DFT results

As measured, unstrained LaCuSi (P63/mmc) has a = 4.265, c = 8.154 Å (diffraction). Calculations on LaCuSi [P63/mmc] ([11-20] axis strained uniaxially by -1.5%) with r²SCAN yield a lattice constant a of 4.209 Å, a lattice constant c of 8.433 Å, a density of 5.970 g/cm³, a mean distance to the nearest neighbour of 2.674 Å, a shortest distance from La to its first shell of neighbours of 3.198 Å and a longest distance from La to its first shell of neighbours of 3.231 Å. Calculations on Rb2TeCl4I2 [I4/mmm] (under 4.5 GPa) with r²SCAN yield a static permittivity of 9.1.